DFT results

| crystal | symmetry | system | method | remark | result | experimental value |
|---|---|---|---|---|---|---|
| tetragonal Sr2Ag2MgO2Se2 | I4/mmm, no. 139 | - | hybrid DFT (HSE06) | - | calculated smallest direct gap 1.934 eV | - |
| Ti2PtCuAl4 | Amm2 | - | DFT-LDA | doubtful: it includes the strain energy of another functional's geometry | formation energy -0.51 eV/atom | - |
| rhombohedral CuAl4InO8 | R3m, no. 160 | - | DFT (PBEsol) | - | mean electron effective mass 0.41 m_e | - |
| Ga8TeSe7 | P3m1 | - | rVV10 | - | formation energy -0.52 eV/atom | - |
| Ti2MoNi | Fm-3m | on the lattice of Ti2MoAl | DFT (r2SCAN) | - | mean distance to the nearest neighbour 2.745 Å; mean distance from the Ni site to its 8 nearest neighbours 2.745 Å | - |
| Sn2GePb5 | Pm | +1.5% biaxial strain in the (001) plane | hybrid DFT (HSE06) | - | density of states within about 0.2 eV of the Fermi level 0.140 states/eV per atom; energy relative to the unstrained cell 3.671 meV/atom; mean in-plane stress, positive in tension 1.034 GPa | - |
| KIn2F7 | Cmmm | - | PET-MAD-S 1.6 (machine-learned potential) | without LO-TO splitting | highest zone-center phonon frequency 548 cm-1 | - |
| tetragonal Ge13C | I-4m2, no. 119 | (001) in-plane biaxial strain of +2%, no out-of-plane cell relaxation | GFN1-xTB (tight binding) | - | calculated band gap 0.00 eV | - |
| monoclinic Mg2GaSi | C2, no. 5 | - | BEEF-vdW | - | density of states within about 0.4 eV of the Fermi level 0.223 states/eV per atom | - |
| CsRb2KH4 | Cmmm | - | DFT (PBEsol) | - | mean electronic relative permittivity 3.049; long-wavelength refractive index (mean over directions) 1.746 | - |
| tetragonal PdNi2Ga | P4/mmm, no. 123 | in the unit cell of PdNi2Al | DFT (r2SCAN) | - | density of states within about 0.2 eV of the Fermi level 0.608 states/eV per atom; mean Fermi velocity 3.138 10⁵ m/s; spin polarisation near the Fermi level -65.16 %; largest spin moment on one atom 0.473 μB | - |
| orthorhombic Si5C3 | Amm2, no. 38 | at 16 gigapascals | hybrid DFT (HSE06) | - | calculated band gap 0.00 eV | - |
| trigonal LaYCu2S4 | P-3m1, no. 164 | ε_biax = +0.75% in the (11-20) plane | hybrid DFT (HSE06) | - | calculated band gap 2.92 eV | - |
| orthorhombic CsBi2F7 | Cmmm, no. 65 | - | DFT (PBEsol) | without LO-TO splitting | highest zone-center phonon frequency 443 cm-1 | - |
| tetragonal Sn4S5 | I4/m, no. 87 | ε_biax = -1.2% in the (110) plane | DFT (PBEsol) | without LO-TO splitting | highest zone-center phonon frequency 204 cm-1 | - |
| monoclinic YMoN3 | P2_1/m, no. 11 | - | DFT-LDA | - | mean electron effective mass 0.78 m_e | - |
| tetragonal Pd2AuCu3 | P4/mmm, no. 123 | - | SCAN | doubtful: it includes the strain energy of another functional's geometry | formation energy -0.13 eV/atom | - |
| Gd3YIr6Ga2 | R3m | - | hybrid DFT (HSE06) | - | volume 18.0 Å³/atom | - |
| tetragonal Ti3Co2Cu | P4/mmm, no. 123 | ε_biax = -3% in the (001) plane | DFT (PBEsol) | - | volume 13.0 Å³/atom | - |
| Nb4GaSi | I422 | on the lattice of Zr4GaSi | DFT-LDA | - | density of states within about 0.2 eV of the Fermi level 0.823 states/eV per atom | - |
| orthorhombic PrIrPt | Imma, no. 74 | -1% uniaxial deformation along [100] | hybrid DFT (HSE06) | - | calculated band gap 0.00 eV | - |
| SiSSe | C2/m | - | DFT-LDA | - | calculated band gap 2.18 eV | - |
| monoclinic Ga3AlNAs3 | Pm, no. 6 | ε_biax = +1% in the (001) plane | B3LYP | - | volume 20.3 Å³/atom | - |
| Co2RuSn | Fm-3m | - | r²SCAN+rVV10 | - | volume 13.8 Å³/atom | - |
| rhombohedral Mg5ZnS3Se3 | R3, no. 146 | - | DFT (PBEsol) | - | static dielectric constant 7.6 | - |
| monoclinic Ca2Sc2O5 | C2/m, no. 12 | - | DFT (PBEsol) | - | shear modulus (Hill average) 68.74 GPa; Young's modulus (Hill average) 177.7 GPa; Poisson's ratio (Hill average) 0.292; longitudinal speed of sound in a polycrystal 8.024 km/s; transverse speed of sound in a polycrystal 4.346 km/s | - |
| cubic TaFe4Pd | F-43m, no. 216 | - | OFR2 | - | net magnetic moment 1.21 μB/atom | - |
| Mg2Cd2S3Se | Cm | - | r²SCAN+D3(BJ) | doubtful: it includes the strain energy of another functional's geometry | formation energy -1.23 eV/atom | - |
| scheelite ScVO4 | - | ε_biax = -0.75% in the (001) plane | DFT (r2SCAN) | - | static dielectric constant 20.9 | - |
| tetragonal PdPtAgGa | I4/mmm, no. 139 | - | SevenNet-l3i5 (machine-learned potential) | - | bulk modulus 144 GPa | - |
| rhombohedral BaSrTe2O8 | R-3, no. 148 | - | DFT (r2SCAN) | without LO-TO splitting | highest zone-center phonon frequency 813 cm-1 | - |
| marcasite-type RuSb2 | Pnnm, no. 58 | - | DFT (r2SCAN) | - | volume 21.5 Å³/atom | volume 21.05 Å³/atom (diffraction) |